Q: What does optB86b-vdW give for Ta (space group Im-3m)?
A: The volume is 18.0 Å³ per atom.
Experimentally, it has a volume of 18.01 Å³/atom (diffraction).

Q: What does LDA give for β-Li3N (space group P63/mmc) (+1.5% biaxial strain in the (10-10) plane)?
A: The lowest optical phonon at the zone centre (negative if imaginary) is 231.3 cm⁻¹, the mean electronic relative permittivity is 5.374 and the long-wavelength refractive index (mean over directions) is 2.318.
As measured, unstrained Li3N (P6/mmm) has a refractive index of 2.12 (at 589 nm, only one index listed).

Task: estimate the PBE result for orthorhombic CoIrCuTa (space group Pmmm).
Answer: mean Fermi velocity 4.312 10⁵ m/s

Task: estimate the r2SCAN result for SnGe (space group R-3m) (+3% biaxial strain in the (0001) plane) (remark: doubtful: the k-mesh, or the interpolation on it, may be too coarse).
Answer: density of states within about 0.2 eV of the Fermi level 0.046 states/eV per atom

Task: estimate the PBE result for TiCo2Ta (space group P4/mmm) (remark: not the ground state).
Answer: magnetic moment 0.58 μB per atom

Q: What does PET-OMAD-S (machine-learned potential) give for hexagonal Ga<sub>6</sub>AgIr (space group P-6m2) (at 4 GPa)?
A: The volume is 16.3 Å³ per atom.

Q: What does PBEsol give for 2H-GaS (fixed GaSe cell)?
A: The calculated band gap is 0.89 eV.
In experiments on unstrained GaS (P63/mmc), the band gap is 2.5 eV.

Q: What does HSE06@PBE give for Y3InGa3AlN8 (space group Pm) (+3% uniaxial strain along [001])?
A: The calculated smallest direct gap is 2.602 eV.

Task: estimate the PBE result for rhombohedral ordered Sc<sub>0.5</sub>Ga<sub>0.5</sub>N (space group R-3m) (fixed ScInN<sub>2</sub> cell) (remark: without LO-TO splitting).
Answer: highest zone-center phonon 510 cm⁻¹

Task: estimate the LAK result for hexagonal ScB<sub>2</sub>Sb<sub>3</sub> (space group P-6m2) (fixed AlB<sub>2</sub>Sb<sub>3</sub> cell).
Answer: density of states within about 0.4 eV of the Fermi level 0.406 states/eV per atom

Task: estimate the MACE-MPA-0 (machine-learned potential) result for rhombohedral Al<sub>2</sub>NP (space group R3m).
Answer: volume 15.2 Å³ per atom

Q: What does revPBE give for Hf2Au (space group I4/mmm) (+1.5% biaxial strain in the (001) plane)?
A: The density of states within about 0.2 eV of the Fermi level is 0.394 states/eV per atom, the mean Fermi velocity is 4.435 10⁵ m/s, the energy relative to the unstrained cell is 4.501 meV/atom and the mean in-plane stress, positive in tension is 2.309 GPa.

Task: estimate the PBE result for monoclinic ZrGeSi<sub>2</sub>O<sub>8</sub> (space group P2/m) (under biaxial strain of -1% in the (100) plane).
Answer: longest distance from Si to its first shell of neighbours 1.844 Å and strain normal to the (100) plane 1.062 %

Task: estimate the LDA result for rhombohedral AlBNAs (space group R3m) (remark: without LO-TO splitting).
Answer: highest zone-center phonon 883 cm⁻¹

Q: What does r²SCAN+D3(BJ) give for monoclinic ordered W<sub>0.5</sub>Mo<sub>0.5</sub>S<sub>0.75</sub>Te<sub>1.25</sub> (space group Pm) (ε_[100] = -1.5%, uniaxial)?
A: The longest distance from W to its first shell of neighbours is 2.719 Å and the mean transverse strain is 0.312 %.

Task: estimate the non-SCC DFTB (tight binding) result for monoclinic SiO<sub>2</sub> (space group C2) (under biaxial strain of +0.75% in the (001) plane).
Answer: energy relative to the unstrained cell 0.716 meV/atom and mean in-plane stress, positive in tension 0.929 GPa

Task: estimate the r2SCAN result for γ′-Ni<sub>3</sub>Ga.
Answer: magnetic moment 0.24 μB per atom
As measured, Ni3Ga (Pm-3m) has a saturation moment per atom of 0.029 μB (doped with 0.1 at.% Fe; printed per Fe atom, magnetization).

Q: What does r2SCAN give for cubic Au<sub>3</sub>Ge (space group Fm-3m) (at 5 GPa)?
A: The volume is 17.2 Å³ per atom.

Q: What does PBEsol give for tetragonal TeSe (space group P4/mmm)?
A: The calculated band gap is 0.00 eV.
When Se0.5Te0.5 (alloy, P3121) is measured, the optical gap is 0.75 eV (approximate, nominal composition, optical absorption).

Q: What does PBEsol give for rhombohedral ordered Mg<sub>0.5</sub>Zn<sub>0.5</sub>O (space group R-3m) (ε_[11-20] = +1%, uniaxial)?
A: The calculated band gap is 2.14 eV.
When Mg0.5Zn0.5O (alloy) is measured, the band gap is 4.5 eV (film).

Q: What does r2SCAN give for zinc-blende SiGe (space group F-43m) (+3.6% shear strain between [110] and [001])?
A: The energy relative to the unstrained cell is 6.638 meV/atom and the shear stress is 2.770 GPa.

Task: estimate the MS2 result for trigonal Al<sub>2</sub>Hf<sub>4</sub>CN (space group P-3m1) (remark: doubtful: it includes the strain energy of another functional's geometry).
Answer: formation energy -0.95 eV per atom

Q: What does PBEsol give for Sn5Si3 (space group P1) (-0.8% biaxial strain in the (001) plane)?
A: The longest distance from Sn to its first shell of neighbours is 3.096 Å and the strain normal to the (001) plane is 0.652 %.

Q: What does PBEsol give for MnTe (space group P63/mmc) (+1.5% biaxial strain in the (11-20) plane) (remark: doubtful)?
A: The density of states within about 0.2 eV of the Fermi level is 0.348 states/eV per atom.

Q: What does PBE+U give for trigonal Cr<sub>5</sub>Ca<sub>5</sub>O<sub>14</sub> (space group P-3m1)?
A: The largest spin moment on one atom is 2.830 μB.

Task: estimate the PBE result for WMo3N4 (space group P2/m) (+3% uniaxial strain along [010], other dimensions held).
Answer: density of states within about 0.2 eV of the Fermi level 0.453 states/eV per atom, energy relative to the unstrained cell 15.62 meV/atom and uniaxial stress, positive in tension 16.16 GPa

Q: What does r2SCAN give for tetragonal ZrSnPb<sub>2</sub>O<sub>6</sub> (space group P4/mmm)?
A: The density is 8.558 g/cm³, the mean distance to the nearest neighbour is 2.213 Å, the lattice constant a is 4.131 Å, the lattice constant c is 8.189 Å and the mean distance from the Sn site to its 6 nearest neighbours is 2.048 Å.

Q: What does PBE give for orthorhombic Al<sub>2</sub>GaAs<sub>3</sub> (space group Cmcm) (at 2 GPa)?
A: The longest distance from Ga to its first shell of neighbours is 2.477 Å and the change in volume is -3.119 %.

Q: What does PBEsol give for monoclinic ordered Hf<sub>0.5</sub>Zr<sub>0.25</sub>Ti<sub>0.25</sub>O<sub>2</sub> (space group Pm) (under biaxial strain of -1.5% in the (001) plane)?
A: The energy relative to the unstrained cell is 3.695 meV/atom and the mean in-plane stress, positive in tension is -3.362 GPa.

Task: estimate the PBEsol result for trigonal LuYO<sub>3</sub> (space group P3m1) (ε_[0001] = +2.4%, uniaxial) (remark: without LO-TO splitting).
Answer: highest zone-center phonon 526 cm⁻¹

Task: estimate the r2SCAN result for trigonal In<sub>2</sub>O<sub>3</sub> (space group P3<sub>1</sub>21) (under biaxial strain of +1% in the (11-20) plane).
Answer: lattice constant a 5.393 Å, lattice constant c 7.463 Å, density 7.429 g/cm³, mean distance to the nearest neighbour 2.136 Å, shortest distance from O to its first shell of neighbours 2.118 Å and longest distance from O to its first shell of neighbours 2.276 Å
Measurements on unstrained In2O3 (phase not stated) find a density of 7.179 g/cm³ (cubic).

Q: What does RPBE give for orthorhombic Pt<sub>3</sub>Pd<sub>3</sub>CoMn (space group Pmm2)?
A: The magnetic moment is 0.99 μB per atom.